Simulation summary

With r2SCAN+rVV10, we obtain for AlGeTe3 in P-31m a mean atomic volume of 29.8 Å³ per atom. Calculations on ZnHg2CdTe4 in P-4m2 with GGA-PBEsol yield a frequency of the lowest Γ-point optical mode (negative values denote imaginary frequencies) of 24.07 1/cm. With GGA-PBEsol, we obtain for NiPtAuTa in I-4m2 a frequency of the lowest Γ-point optical mode (negative values denote imaginary frequencies) of 105.1 1/cm, a phonon-limited in-plane resistivity ρab at 300 K of 36.38 μΩ·cm, a ρph(300 K) along c of 80.60 μΩ·cm, an electron-phonon coupling constant λ of 0.438 and an electron mean free path at 300 K of 4.554 nm. Calculations on r-boron nitride ([11-20] axis strained uniaxially by +2%) with r2SCAN+rVV10 yield a mean atomic volume of 8.9 Å³ per atom. As measured, unstrained BN (F-43m) has a volume of 5.91 Å³/atom (diffraction). With r2SCAN+rVV10, we obtain for Cu4Si in I4/m ([001] axis strained uniaxially by +1.5%) a mean atomic volume of 11.5 Å³ per atom. Calculations on ZrHf3O8 in P2/m with HSE yield a calculated min. direct gap of 5.419 eV. With LC-ωPBE, we obtain for strontium disulfide in Immm a mean atomic volume of 26.5 Å³ per atom. With r2SCAN+rVV10, we obtain for Ge2BiNbO6 in R3 (remark: doubtful: two programs disagree under rVV10) a c lattice constant of 18.78 Å. Calculations on Al4InN2As3 in R3m with r²SCAN yield a mean atomic volume of 18.4 Å³ per atom. Calculations on Mn2SrBa2O8 in R-3m (+1.5% isotropic strain within the (0001) plane) with HSE yield a frequency of the lowest Γ-point optical mode (negative values denote imaginary frequencies) of -48.20 1/cm. Calculations on KAlSe2 in I-42d with PET-OMAD-S+D3(BJ) (machine-learned potential) yield a formation energy per atom of -1.06 eV atom⁻¹. With GGA-PBEsol, we obtain for In2Sc4AsTe in Cmmm a mean atomic volume of 23.3 Å³ per atom.